Computed values

Q: What does DFT-PBEsol give for tetragonal Al3CuCo in #107 (-1% biaxial strain in the (001) plane)?
A: The density of states within about 0.2 eV of the Fermi energy is 0.423 states/eV per atom, the strain energy is 1.622 meV atom⁻¹ and the ⟨σ_∥⟩ (tension positive) is -1.652 GPa.

Task: estimate the PET-OMAD-S (machine-learned potential) result for trigonal Hg3Cd3SSe5 in #156.
Answer: bulk modulus K 52 GPa

Task: estimate the GLLB-SC result for theta-Al2O3 in #12.
Answer: calculated minimum vertical band gap 8.020 eV
When Al2O3 (R-3c) is measured, the band gap is 8.8 eV.

Task: estimate the SevenNet-0 (machine-learned potential) result for rhombohedral TiSi4C5 in #160.
Answer: E_f -0.27 eV per atom

Q: What does DFT-PBE give for orthorhombic FeYLi in #62?
A: The net magnetization is 0.55 μB per atom.

Task: estimate the DFT-PBEsol result for orthorhombic CoMnY in #74 (+2% biaxial strain in the (001) plane, other dimensions held).
Answer: net magnetization 0.89 μB per atom

Task: estimate the DFT-PBEsol result for Ba2ZrTiO6 in P4mm (started as P4mm).
Answer: calculated bandgap 2.33 eV
Measurements on Ba2ZrTiO6 (alloy, Pm-3m) find a band gap of 3.3 eV (diffuse reflectance).

Q: What does DFT-r2SCAN give for hexagonal ZnO in #194 (remark: doubtful: it includes the strain energy of another functional's geometry)?
A: The E − E_WZ is 290.5 meV atom⁻¹.